Compound, Symmetry, Case, Theory, Result, measured
Rb₂Al₂O(BO₃)₂, P-31c, -, r²SCAN, calculated density 3.12 g/cc; decomposition energy (negative if stable) 7 meV/atom; atomization energy per atom 5.95 eV per atom, -
Hg₂NbCl₇, Cm, -, HSE06, computed band gap 2.0 eV, -
Th₂Te₄O₁₁Cl₂, P-1, -, r2SCAN+rVV10, frequency of the softest optical mode at the Brillouin-zone center 40 cm-1; top of the phonon spectrum at Γ with the LO–TO correction applied 885 cm-1; lowest principal static relative permittivity 9.04, -
InS, Pnnm, element: In, "PBEsol, harmonic", "wavenumber of the softest Γ-point optical mode from DFT-PBEsol (negative when imaginary) 41 cm-1; highest zone-centre vibrational frequency in PBEsol neglecting LO–TO splitting 318 cm-1; lowest phonon frequency at cell-doubling q-points (PBEsol, negative if imaginary) 29 cm-1; most negative imaginary-mode wavenumber calculated with the PBEsol functional (0 if none) 0 cm-1; ω_max (PBEsol phonons) 318 cm-1; ⟨ωph⟩ from PBEsol 170 cm-1", "highest zone-centre phonon = 317.6 cm⁻¹ (single crystal, 300 K, Raman scattering)"